DFT results

Crystal & Space group & System & Functional & Remark & Result & measured \\
\hline
Cu4BP & P4/mmm & on the lattice of Ni4BP & HSEsol & - & calculated band gap 0.00 eV & - \\
Rb2K2BeAsP & R3m & - & r2SCAN+D4 & - & static permittivity 7.7 & - \\
GaInTe3 & Cmc21 & +1.5% uniaxial strain along [100] & r2SCAN+D3(BJ) & - & energy relative to the unstrained cell 1.309 meV/atom; uniaxial stress, positive in tension 0.858 GPa & - \\
Cu2AuNi & R3m & - & PET-OMat-S (machine-learned potential) & - & shear modulus (Hill average) 45.75 GPa; Young's modulus (Hill average) 124.7 GPa; elastic constant C11 228.0 GPa; elastic constant C12 128.8 GPa; elastic constant C13 106.0 GPa; elastic constant C33 232.0 GPa & - \\
Mo2YLaN6 & Amm2 & -0.75% biaxial strain in the (010) plane & PBEsol & - & energy relative to the unstrained cell 1.034 meV/atom; mean in-plane stress, positive in tension -1.569 GPa & - \\
Ge2Si3C3 & P3m1 & - & r2SCAN+SOC & - & volume 12.9 Å³/atom & - \\
ordered Cd0.75Hg0.25Se & R3m & - & r2SCAN & without LO-TO splitting & top optical phonon 193 cm-1 & - \\
Cu4IrHf & F-43m & - & r2SCAN & - & lattice constant a 6.793 Å; density 13.24 g/cm³; mean distance to the nearest neighbour 2.534 Å & - \\
AsF3 & Pna21 & - & PBEsol+D3 & - & volume 13.8 Å³/atom & - \\
HfSi5C6 & R3 & +1.5% biaxial strain in the (0001) plane & DSH & - & calculated band gap 2.35 eV & - \\
ordered GaTe0.5S0.5 & P63mc & +2.4% biaxial strain in the (0001) plane & PBEsol+D3(BJ) & - & energy relative to the unstrained cell 8.302 meV/atom; mean in-plane stress, positive in tension 2.143 GPa & - \\
CdRbSbBr3Cl3 & P1 & -0.8% uniaxial strain along [100] & SCAN & - & calculated smallest direct gap 3.395 eV & - \\
In3CuNi2 & P-3m1 & - & PBEsol & - & elastic constant C33 214.5 GPa; elastic constant C44 32.86 GPa; Poisson's ratio (Hill average) 0.361; longitudinal speed of sound in a polycrystal 4.327 km/s; transverse speed of sound in a polycrystal 2.018 km/s; elastic Debye temperature 272.4 K & - \\
CdCN2 (cadmium carbodiimide) & R-3m & +0.8% biaxial strain in the (11-20) plane & HSE06 & - & lattice constant c 14.64 Å; density 4.682 g/cm³; mean distance to the nearest neighbour 1.517 Å; shortest distance from N to its first shell of neighbours 1.227 Å; longest distance from N to its first shell of neighbours 1.227 Å; strain normal to the (11-20) plane -0.879 % & unstrained CdCN2 (R-3m): a = 3.532, c = 14.555 Å (diffraction) \\
InCd2AgO4 & I-42m & - & SCAN+rVV10 & - & energy of formation -1.11 eV/atom & - \\
In4BNP4 & R3m & - & TM & doubtful: it includes the strain energy of another functional's geometry & energy of formation 0.14 eV/atom & - \\
RhMo2V3 & P4/mmm & - & PBEsol & - & resistivity times mean free path, ρλ (in the basal plane) 10.36 10⁻¹⁶ Ω m²; resistivity times mean free path, ρλ (along c) 15.12 10⁻¹⁶ Ω m²; Poisson's ratio (Hill average) 0.368; longitudinal speed of sound in a polycrystal 6.131 km/s; transverse speed of sound in a polycrystal 2.802 km/s; elastic Debye temperature 391.9 K & - \\
Co4NiTa & F-43m & - & PBEsol & - & lowest optical phonon at the zone centre (negative if imaginary) 85.33 cm⁻¹ & - \\
InGaSSe2 & Cc & -1.5% biaxial strain in the (010) plane, other dimensions held & PBEsol & doubtful & static permittivity 12.5 & - \\
CrB-type YGe & - & -3.6% uniaxial strain along [100] & r2SCAN & without LO-TO splitting & top optical phonon 213 cm-1 & - \\
Ag2Pb2SeTeF2 & P4mm & - & PBE0 & without LO-TO splitting & top optical phonon 241 cm-1 & - \\
GaIn3PAs3 & R3m & - & HSEsol+SOC & - & calculated smallest direct gap 0.154 eV & - \\
K3ClBr2 & P-3m1 & at 1 GPa & TASK & - & calculated smallest direct gap 8.046 eV & - \\
ZrCaSb & P4/nmm & - & PBEsol & - & volume 25.9 Å³/atom & - \\